Compound & Symmetry & Theory & Remark & Energy of formation [eV/atom] & lab value \\
\hline
AsSeI & P21/c & PBE+D3 & - & -0.17 & - \\
inverse spinel CoFe2O4 & #74 & HSEsol & - & -1.74 & CoFe2O4 (cubic, Fd-3m): formation enthalpy = -1088.7 kJ/mol (298 K) \\
B20 CoSi & #198 & LAK & - & -0.20 & formation enthalpy = -100.4 kJ/mol (298 K) \\
B1 PbTe & - & vdW-DF-cx & - & -0.37 & formation enthalpy = -70.7 kJ/mol (298 K) \\
perovskite LaRhO3 & - & optB88-vdW & - & -2.40 & - \\
hexagonal Laves phase LaOs2 & - & BEEF-vdW & - & -0.07 & - \\
GdScS3 & Pnma & revPBE & - & -1.94 & - \\
Li2In2GeS6 & Cc & HSE & - & -0.87 & - \\
TbN & #225 & PBE+D3 & - & -1.77 & formation enthalpy = -350 kJ/mol, or -1.8 eV/atom (powder, 298 K, oxide melt solution calorimetry) \\
orthorhombic GeS2 & Fdd2 & GGA-PBE & it relaxed far from the starting structure & -0.34 & GeS2 (P21/c): formation enthalpy = -125 kJ/mol (at 298 K, by fluorine bomb calorimetry) \\
D019 YAl3 & - & SCAN & - & -0.46 & formation enthalpy = -185.6 kJ/mol (Calvet calorimetry) \\
Rb2AgVS4 & Fddd & r2SCANh & - & -1.16 & - \\